Q: What does r2SCAN give for LiScSi2 (Cmcm)?
A: The phonon-limited resistivity at 300 K along the most conductive direction (r2SCAN, with any spin-orbit correction) is 19.73 μΩ-cm.

Task: estimate the r2SCAN result for Fe5B2 (C2/c).
Answer: bulk elastic modulus 199 GPa

Q: What does r2SCAN give for Zr4InGe7 (I-4m2)?
A: The bulk elastic modulus is 115 GPa.

Q: What does r2SCAN+rVV10, harmonic give for YSb3Se6 (P2_1/m)?
A: The r2SCAN wavenumber of the lowest Γ-point optical phonon (negative when imaginary) is 21 cm-1, the highest zone-centre mode frequency from r²SCAN, neglecting LO–TO splitting is 219 cm-1, the minimum r2SCAN phonon frequency at cell-doubling zone-boundary points (negative if imaginary) is 13 cm-1, the frequency of the most unstable phonon mode from r2SCAN (negative, or 0 if all modes are stable) is 0 cm-1, the highest phonon frequency calculated with r2SCAN is 226 cm-1 and the ⟨ωph⟩ (r2SCAN) is 120 cm-1.

Q: What does Boltzmann equation in PET-MAD, on a structure that the potential relaxed and DFT didn't give for yttrium gallium garnet (Ia-3d) (temperature: 300)?
A: The relative coherence contribution to the lattice thermal conductivity at 300 K (BTE, machine-learned potential) is 11.00 %, the τ_4ph⁻¹/τ_tot⁻¹ for heat-carrying phonons at T = 300 K (machine-learned potential, Boltzmann equation) is 2.0 %, the phonon mean free path at 50% cumulative lattice thermal conductivity at 300 K (BTE, machine-learning potential) is 125.1 nm, the 300 K lattice thermal conductivity (LTC) along a from the Peierls–Boltzmann equation using a machine-learned potential is 9.46 W/(m·K), the lattice thermal conductivity κb at 300 K from BTE calculations with an ML potential is 9.46 W/(m·K) and the lattice thermal conductivity κL in the c direction at 300 K from the phonon BTE with a machine learning interatomic potential is 9.46 W/(m·K).
Measurements on it find a thermal conductivity of 9 W/(m K) (garnet) and a thermal conductivity of 9 W/(m K) (300 K).

Task: estimate the r2SCAN result for potassium nitrite (P2_1/c).
Answer: ε∞ (r2SCAN) 2.08

Task: estimate the r2SCAN result for Al4Ni2Sc3 (P-6).
Answer: ρ 4.01 g/cm3, formation energy with respect to competing phases 12 meV per atom, cohesion energy 4.60 eV/atom and density of states at the Fermi energy 0.30 per eV per atom

Q: What does r2SCAN give for ZrCa6S8 (Fm-3m)?
A: The V/N is 24 Å³ per atom.

Q: What does a calculation of effective masses (r2SCAN on HSE06's structure, without spin-orbit coupling) give for Ca3Nb4O12F2 (R-3m)?
A: The electron effective mass for density of states calculations is 1.24 m0, the DOS effective mass md* for holes is 7.59 m0, the average hole effective mass is 2.35 m0, the smallest splitting between the lowest and next conduction bands near the conduction band minimum is 0.00 eV, the minimum directional electron effective mass is 0.62 m0 and the heaviest principal electron mass is 1.01 m0.

Task: estimate the r2SCAN result for MnZn3S4 (P3m1).
Answer: bulk elastic modulus 73 GPa

Q: What does r2SCAN+U, Reuss's bound at 300 K give for Cr2Mn3Ge3O12 garnet?
A: The bulk modulus at 300 K (Reuss average, r2SCAN+U) is 143.2 GPa.

Q: What does linear response in r2SCAN give for Ba3Ag3In (Cmcm)?
A: The electron-phonon coupling strength is 0.45.